Calculated properties

PET-OMAD-S (machine-learned potential) gives Co3NiSi8 (Pm-3m) (+4.5% biaxial strain in the (110) plane) an energy difference ΔE with respect to the unstrained lattice of 40.88 meV atom⁻¹ and a direction-averaged in-plane stress σ$_{ip}$ (positive for tension) of 9.991 GPa.
HSE06 gives Cu$_2$AlGaS$_2$Se$_2$ (C2, monoclinic) a mass density of 4.545 g cm⁻³, a mean nearest-neighbour distance of 2.324 angstrom, a unit-cell parameter a of 7.768 angstrom, a b of 10.79 angstrom, a unit-cell edge length c of 5.475 angstrom and a β angle of the conventional unit cell of 134.8 deg.
PBEsol predicts that CdZnIn$_4$O$_8$ (R3m, rhombohedral) has a C$_{33}$ of 204.7 GPa, a C$_{44}$ of 36.01 GPa, a Hill-averaged Poisson ratio of 0.364, a longitudinal sound velocity v$_l$ (polycrystalline) of 5.465 km s⁻¹, a transverse sound velocity v$_t$ of the polycrystalline aggregate of 2.530 km s⁻¹ and a Debye characteristic temperature from elastic data of 358.8 K.
PBEsol gives Ba3GeO5 (P-43m) a calculated E$_{gap}$ of 2.40 eV.
HSE06+D3(BJ) gives BiSb3Te4S2 (Pm) a formation energy per atom of -0.24 eV per atom.
r2SCAN+D3(BJ) gives Sn$_3$GeO$_8$ (Immm, orthorhombic) a relative permittivity ε$_r$ (electronic contribution, averaged over directions) of 4.148 and a zero-frequency electronic refractive index (directional average) of 2.037.
r2SCAN predicts that Sr2CdTeO6 (Fm-3m) has a mean atomic volume of 13.9 Å^3/atom.
HSE06 gives Sr$_2$SeF$_2$ (I4/mmm, tetragonal) a mean atomic volume of 20.8 Å^3/atom.
WC predicts that Mg$_5$ZnSe$_6$ (Cm, monoclinic) has a mean atomic volume of 26.1 Å^3/atom.
MACE-MPA-0+D3(BJ) (machine-learned potential) gives trirutile MgTa$_2$O$_6$ (remark: without LO-TO splitting) a highest Γ-point phonon frequency of 881 cm^-1.
PET-OMAD-S (machine-learned potential) predicts that intermetallic Ti2TaNbCu8 (C2/m, monoclinic) (+2% (010) biaxial strain) has an energy difference ΔE with respect to the unstrained lattice of 10.53 meV atom⁻¹ and a direction-averaged in-plane stress σ$_{ip}$ (positive for tension) of 6.257 GPa.
PBEsol predicts that HfZrV2Ge2 (I4mm) (on the lattice of HfZrNb2Ge2) has a D(E) averaged from about 0.2 eV below to about 0.2 eV above E$_F$ of 0.609 states/eV per atom.
In experiments on unstrained ZnTe (F-43m), the volume is 28.22 Å³/atom (diffraction). WC gives ZnTe (P6$_4$22, hexagonal) (+1.2% (11$\bar{2}$0) biaxial strain) a mean atomic volume of 25.2 Å^3/atom.
As measured, unstrained Mn3Ge (D0_22, I4/mmm) has a saturation moment per atom of 0.23 μB (298 K, composition Mn3.4Ge). LAK predicts that Cu3Au-type Mn$_3$Ge (-1% (001) biaxial strain) has a magnetic moment per atom of 2.92 μB per atom.
r2SCAN gives BaHgAsH (P4/nmm, tetragonal) (-1.5% (001) biaxial strain) (remark: without LO-TO splitting) a highest Γ-point phonon frequency of 780 cm^-1.
PBEsol predicts that TiNiPd$_2$ (P4/mmm, tetragonal) (external pressure of 9 GPa) has a D(E) averaged from about 0.2 eV below to about 0.2 eV above E$_F$ of 0.446 states/eV per atom and a Fermi-surface average of v$_F$ of 2.248 10⁵ m/s.
PBEsol gives AlInSi2O7 (C2) a static ε$_r$ of 12.7.
DD-r2SCANH predicts that MgZnSi$_2$Sb$_3$P (P1, triclinic) (+0.8% uniaxial strain parallel to [001]) has a calculated direct gap E$_g$,dir of 1.407 eV.
PBEsol predicts that HfAuCu$_4$ (F$\bar{4}$3m, cubic) (external pressure of 8 GPa) (remark: without LO-TO splitting) has a highest Γ-point phonon frequency of 375 cm^-1.
Experimentally, AlN (F-43m) has a smallest direct gap of 5.93 eV (film, spectroscopic ellipsometry). r2SCAN+rVV10 gives AlN (Fm$\bar{3}$m, cubic) a calculated direct gap E$_g$,dir of 6.639 eV.
HISS+SOC gives Al7P2Sb5 (R3m) (on the lattice of Ga7P2Sb5) a calculated direct gap E$_g$,dir of 1.028 eV.
PET-OMAD-S (machine-learned potential) gives B3P2Sb (P3m1) a mean atomic volume of 13.5 Å^3/atom.
PBEsol gives A15-type V$_3$Ge (-1% uniaxial strain parallel to [001]) a lowest ω$_{opt}$(Γ) (< 0 if imaginary) of 112.7 cm^-1.
PBEsol gives In$_2$GaAlAs$_4$ (I$\bar{4}$, tetragonal) (remark: without LO-TO splitting) a highest Γ-point phonon frequency of 348 cm^-1.